When orthorhombic Mg₂SnGeN₄ [Pmn2₁, no. 31] is calculated with HSE06 hybrid DFT, the calculated E_gap is 2.73 eV.

We ran a hybrid's calculation of manganese's light (HSE06 ΔSCF on r2SCAN+U's structure, scaled to measurement) on orthorhombic BaMg₂O₃ [Immm, no. 71] and found that its Mn²⁺ photoluminescence (PL) energy is 1.605 eV.

We ran r2SCAN meta-GGA on cubic Mg₄Al₆O₁₃ [I4̄3m, no. 217] and found that its ρ is 2.71 g/cm^3, its ΔE vs. competing phases is 116 meV/atom and its atomization energy per atom is 5.95 eV/atom.

We ran r2SCAN meta-GGA on rhombohedral CdTi(BO₃)₂ [R3̄, no. 148] and found that its formation energy is -2.59 eV/atom.

We ran DD-r2SCANH with spin-orbit coupling on orthorhombic silver thiophosphate [Pmn2₁, no. 31] and found that its DD-r2SCANH minimum direct gap minus fundamental gap is 0.02 eV.

When tetragonal Sr₃Sn₄Bi [I4/mcm, no. 140] is calculated with r2SCAN+rVV10 (remark: with most of the surface rearranged), the elongation of the equilibrium morphology is 1, the degree of flatness of the equilibrium particle shape is 1, the average surface energy of the equilibrium crystal shape is 0.64 J/m^2, the formation energy of a 5-nanometer particle is -0.566 eV/atom, the ECS sphericity is 0.95 and the {001} Wulff area fraction is 21.5 %.

When Cd4TeSe3 [Pmm2] is calculated with r2SCAN meta-GGA, the r2SCAN-calculated ε_inf is 6.85.

When an interstitial F atom in orthorhombic Sc₃RhO [Cmcm, no. 63] is calculated with r2SCAN meta-GGA, the E_b of one added F atom is 4.56 eV, the volume change on inserting one F atom is 8.0 Å^3 and the net cell magnetic moment change ΔM for one added F atom is 0.00 μB.

We ran r2SCAN meta-GGA on interstitial Si in GaTi3N2 [P63/mmc] and found that its E_b of one added Si atom is -1.41 eV, its volume change on inserting one Si atom is 8.0 Å^3 and its net cell magnetic moment change ΔM for one added Si atom is 0.00 μB.

When the (111) pyrochlore samarium stannate surface is calculated with r2SCAN meta-GGA, the E_surf is 1.42 J/m^2.

When hexagonal SrGaGe [P6₃/mmc, no. 194] is calculated with r2SCAN+rVV10, the total magnetic moment per atom is 0.00 μ_B/atom.

When an interstitial Ag atom in orthorhombic Bi₂MoO₆ [Aea2, no. 41] is calculated with the study of a defect (r2SCAN, against HSE06's band edges), the mid-gap defect formation energy in the most favourable chemical-potential limit is 2.16 eV and the ΔE_f of the interstitial (E_F at mid-gap, μ of the pure element) is 2.16 eV.